First-principles data

r2SCAN+D3(BJ) predicts that SnO [Pmn21] (+2.25% shear strain between [100] and [001]) has a computed min. direct gap of 2.362 eV. Experimentally, unstrained SnO (P4/nmm) has a smallest direct gap of 2.27 eV.

HSE06+D3 predicts that PbH4 [C2/c] (under 2 GPa) has a computed min. direct gap of 4.978 eV.

HSE12s gives MgCd2Zn3Te6 [P3m1] a computed min. direct gap of 1.910 eV.

HSE gives Cu2GeSe3 [Cc] a computed min. direct gap of 0.480 eV. In experiments on Cu2GeSe3 (Cc), the band gap is 0.81 eV (300 K, optical absorption edge).

MVS predicts that BAl2P2As [P3m1] has a computed min. direct gap of 1.579 eV.

HSE predicts that RbSc2TlSe4 [P-6m2] (in the unit cell of RbY2TlSe4) has a computed min. direct gap of 2.619 eV and a hole effective mass mh* harmonically averaged over directions of 0.655 m0.

r²SCAN gives Ba4SiBr4 [C2/m] a computed min. direct gap of 0.518 eV.

r2SCAN+D3(BJ) predicts that PbH3BrClF [Pnma] (under 4 GPa) has a computed min. direct gap of 2.495 eV.